Calculated properties

Compound; Space group; Theory; Remark; Formation energy [eV/atom]; experiment
GeScSbS4; R3m; MACE-MPA-0 (machine-learned potential); doubtful: it includes the strain energy of another functional's geometry; -0.75; -
Cd₂Mg₆S₇Se; Cm; PBEsol+D3(BJ); -; -1.27; -
Fe₆InO₈; Fm3̄m; PBE+U; -; -1.48; -
epsilon-LiV₂O₅; -; DFT-PBEsol; -; -2.37; -
CsCuBr₃; P6₃/mmc; MACE-MPA-0 (machine-learned potential); -; -1.04; -
WRe₃Te₈; Imm2; rev-vdW-DF2; -; 0.13; -
ScYAl₂O₆; P3̄m1; MACE-MPA-0 (machine-learned potential); -; -3.38; -
Bi₂O₂Se; I4/mmm; DFT (LDA); -; -1.17; formation enthalpy = -0.907 eV per atom (give or take 0.035, at 298 K, from decomposition pressures)
ScLuAl₂O₆; P3̄m1; DFT-PBE; -; -3.27; -
Ta₄MnZn₃Al₄; Amm2; DFT-PBE; -; -0.25; -
AgSbCl₄; P1̄; PBE+D3(BJ); -; -0.59; -
CdMg₂Sb₂; P3̄m1; DFT-r2SCAN; doubtful: it includes the strain energy of another functional's geometry; -0.29; -